Computed values

In the lab, Bi2Se3 (trigonal layered, R-3m) shows a band gap of 0.2 eV (optical measurement). With r2SCANh, we obtain for Bi₂Se₃ (space group No. 167) a theoretical widest gap near the Fermi level of 1.208 eV and a theoretical gap between filled and empty levels of 1.208 eV.

With SevenNet-0 (machine-learned potential), we obtain for cobalt incorporated on the germanium sublattice (Co_{Ge}) in orthorhombic GeSe (1 out of 16) (remark: doubtful: it includes the strain energy of another functional's geometry) a substitution energy of 1.64 eV.

With DFT-r2SCAN, we obtain for MoCo3Si2Ge2 (space group P1) a volume of 12.5 Å³ per atom.

With DFT-PBEsol, we obtain for N substituting for O (4-fold site) in FeCu3O6 (space group Cmmm) (1 in 18) (remark: not the ground state; doubtful) a substitution energy of 2.88 eV.

Calculations on ordered CuTe₀.₁₂₅Se₀.₃₇₅S₀.₅ (space group No. 1) with DFT-PBEsol yield a volume of 18.0 Å³ per atom.

Calculations on a (100)-oriented surface of SrIr₂Si₂ (space group No. 139) (4.1-Å-thick slab) with BLYP yield a work function of 3.26 eV.

Calculations on Ag substituting for Al in double perovskite Sr2AlTaO6 (space group Fm-3m) (1 in 4) with DFT-HSE06 (remark: doubtful: it includes the strain energy of another functional's geometry) yield a substitution energy of 11.21 eV.

Calculations on tellurium incorporated on the phosphorus sublattice (Te_{P}) (site 2 of 2) in ordered K₀.₅Na₀.₅MgP (space group No. 99) (1 out of 8) with AM05 (remark: doubtful: the k-mesh, or the interpolation on it, may be too coarse) yield a net spin moment of the cell of 0.295 μB and a largest spin moment on one atom of 0.065 μB.

With DFT-HSE06, we obtain for a (100)-oriented surface of Ta₂NbGa₂ (space group No. 127) (13.7-Å-thick slab) (remark: doubtful: it includes the strain energy of another functional's geometry) a surface energy of 2.94 J/m².

When As2O3 (phase not stated) is measured, the band gap is 4.0 eV (approximate value). Calculations on As₂O₃ (space group No. 5) with HSE06+D3 yield a theoretical band gap of 4.69 eV.

With DFT-PBEsol, we obtain for a (101̄0)-oriented surface of Fr₂ThI₆ (space group No. 164) (14.5-Å-thick slab) an ionization potential of 5.55 eV.

Calculations on an Ir dopant on a Bi site in Bi2Ge3O9 (space group P6_3/m, hexagonal) (1 out of 4) with DFT-HSE06 yield a substitution energy of 4.47 eV.

Calculations on a neutral rhodium vacancy (V_{Rh}) (10-fold site) in HfRhSn (space group No. 190) (supercell of 36 atoms) with r2SCAN-L yield a density of states within about 0.4 eV of the Fermi level of 0.361 states/eV per atom.

Calculations on a freestanding sheet of GaBNP (space group No. 12) (3 layers thick) with r2SCAN+D3(BJ) yield a theoretical smallest direct gap of 2.266 eV.

With DFT-PBEsol, we obtain for S substituting for Se (site 1 of 2) in Pd3CuSe6 (space group R3) (1 in 24) a density of states within about 0.4 eV of the Fermi level of 0.434 states/eV per atom.

Calculations on a (110)-oriented surface of Y₅Te (space group No. 123) (5.4-Å-thick slab) with DFT-r2SCAN yield a work function of 3.09 eV.

With r2SCAN+rVV10, we obtain for a neutral Ag vacancy in ZrNi4Ag (space group F-43m) (24-atom cell) a density of states within about 0.4 eV of the Fermi level of 0.747 states/eV per atom.

With MS1, we obtain for the (100) surface of Ba4SbBiO (space group I4mm) (13.0 Å film) (remark: doubtful: it includes the strain energy of another functional's geometry) a surface energy of 0.57 J/m².

Calculations on a (112̄0)-oriented surface of Fe₂CoNi (space group No. 160) (6.2-Å-thick slab) with HISS yield a largest spin moment on one atom of 3.356 μB.

Calculations on a (010)-oriented surface of Pd₅Te (space group No. 65) (11.5-Å-thick slab) with r2SCAN+SOC yield a work function of 4.71 eV.

In experiments on undoped CuInS2 (chalcopyrite, I-42d), the band gap is 1.5 eV. With DFT-HSE06, we obtain for Zn substituting for In in CuAu-ordered CuInS2 (space group P-4m2) (25% Zn) a theoretical widest gap near the Fermi level of 1.400 eV and a theoretical gap between filled and empty levels of 0.000 eV.

With DFT-r2SCAN, we obtain for a (010)-oriented surface of La₃Pt₂NiZnSn₂ (space group No. 38) (6.5-Å-thick slab) a density of states within about 0.2 eV of the Fermi level of 0.624 states/eV per atom.

In experiments on NiSe2 (Pa-3), the formation enthalpy is -108.9 kJ/mol (298 K, quoted from Gmelin's Handbook of Inorganic Chemistry). With SCAN+rVV10, we obtain for marcasite-type NiSe₂ (space group No. 58) (remark: doubtful: it includes the strain energy of another functional's geometry) an energy of formation of -0.25 eV per atom.

With SevenNet-l3i5 (machine-learned potential), we obtain for Hf₄CrN₄ (space group No. 87) an energy of formation of -1.32 eV per atom.

With WC, we obtain for a neutral N-on-C antisite in Nb2MoCN2 (space group P3m1) (24-atom cell, from the pure elements) (remark: doubtful: it includes the strain energy of another functional's geometry) a defect formation energy of -1.60 eV.

With SevenNet-l3i5 (machine-learned potential), we obtain for Ba₂IrO₆ (space group No. 225) a volume of 16.0 Å³ per atom.

With DFT-HSE06, we obtain for zirconium incorporated on the niobium sublattice (Zr_{Nb}) in Mg₃Nb₆O₁₁ (space group No. 164) (1 out of 12) (remark: doubtful) a net spin moment of the cell of 0.500 μB and a largest spin moment on one atom of 0.088 μB.

With DFT-r2SCAN, we obtain for chlorine incorporated on the sulfur sublattice (Cl_{S}) in K₂CuVS₄ (space group No. 70) (1 out of 16) a net spin moment of the cell of 1 μB and a largest spin moment on one atom of 0.930 μB.

With optPBE-vdW, we obtain for a neutral strontium vacancy (V_{Sr}) in SrMg₂Ag₉ (space group No. 166) (48-atom cell, chemical potentials of the pure elements) (remark: doubtful: it includes the strain energy of another functional's geometry) a defect formation energy of 2.40 eV.

Calculations on sulfur incorporated on the tellurium sublattice (S_{Te}) in Ge₃Se₂Te (space group No. 11) (1 out of 8) with PET-OMat-S (machine-learned potential) yield a substitution energy of -0.27 eV.

With MS1, we obtain for Cs₂SnHgBr₆ (space group No. 225) a theoretical gap between filled and empty levels of 0.091 eV.

Calculations on Zr substituting for Y in YSc7 (space group Fm-3m) (1 in 4) with TM yield a density of states within about 0.4 eV of the Fermi level of 1.800 states/eV per atom.